SnSe2 in I-42d by HSE12s → calculated band gap 2.23 eV; vs experimental value: SnSe2 (P-3m1): optical gap 1.21 eV (300 K, piezoreflectance)
PdGeS4 in P2/m, at 4 GPa by r2SCAN → calculated band gap 0.00 eV